Computed values

At the GGA-PBE level, Al2MnNi (P4/mmm) (-4.5% biaxial strain in the (100) plane, other dimensions held) shows a magnetic moment of 0.50 μB per atom. Experimentally, unstrained Ni0.5Mn0.5Al (alloy, Pm-3m) has a saturation moment per atom of 0.385 μB (4 K, vibrating sample magnetometry).
At the GGA-PBEsol level, Cs2VPbI6 (Fm-3m) shows a magnetic moment of 0.30 μB per atom.